Computed values

We ran DFT-PBEsol on AuHgPb8 (C222) (remark: doubtful) and found that its density of states at the Fermi level is 0.437 states/eV per atom.
When SnGeSi3 (R3m) (-1% biaxial strain in the (0001) plane) is calculated with MACE-MPA-0 (machine-learned potential), the volume is 23.5 Å³ per atom.
We ran DFT-PBEsol on orthorhombic GeSi2O6 (C222, No. 21) (under biaxial strain of -1.2% in the (001) plane) and found that its volume is 14.5 Å³ per atom.
When tetragonal TaWO4 (P-42_1m, No. 113) is calculated with PET-OMat-S (machine-learned potential) (remark: doubtful: it relaxed to a cell whose proportions differ from the given one's by over 8%), the volume is 12.6 Å³ per atom.
When B2 PdTi (Pm-3m, No. 221) is calculated with DFT-PBE, the calculated band gap is 0.00 eV.
We ran DFT-PBEsol on monoclinic HfSiC2 (Cm, No. 8) and found that its energy of formation is -0.03 eV per atom.
We ran DFT-PBE on trigonal Ga2NAs (P3m1, No. 156) and found that its density of states within about 0.2 eV of the Fermi level is 0.135 states/eV per atom.
When monoclinic SnGeSi4O12 (C2, No. 5) (under biaxial strain of -1% in the (001) plane) is calculated with PET-OMat-S (machine-learned potential), the volume is 14.0 Å³ per atom.
We ran PET-OMat-S (machine-learned potential) on trigonal NiPtRuSi6 (P3m1, No. 156) (remark: without LO-TO splitting) and found that its top optical phonon is 359 cm⁻¹.
When rhombohedral YRbS2 (R-3m, No. 166) is calculated with DFT-PBEsol, the volume is 26.4 Å³ per atom. In experiments on it, the volume is 26.95 Å³/atom (302 K, diffraction).
We ran HSE06@PBE on orthorhombic Zr2O3S (Pmm2, No. 25) (fixed Zr2O3Se cell) and found that its calculated smallest direct gap is 3.413 eV.
When Eu3GaO (Pm-3m) (+1.5% uniaxial strain along [111]) is calculated with DFT-PBE, the net moment is 4.23 μB per atom.
We ran DFT-PBE on hexagonal Hg2SSe (P6_3mc, No. 186) and found that its bulk modulus is 46 GPa.
We ran PBE0 on trigonal HgCdSSe (P3m1, No. 156) (+2% (0001) biaxial strain, out-of-plane dimension fixed) and found that its calculated band gap is 1.18 eV.
When VSi (Amm2) is calculated with DFT-PBEsol, the volume is 12.8 Å³ per atom.
We ran r2SCAN+SOC on monoclinic Nb2O5 (C2/m, No. 12) and found that its volume is 17.4 Å³ per atom. As measured, Nb2O5 (C2/c) has a volume of 11.91 Å³/atom (diffraction).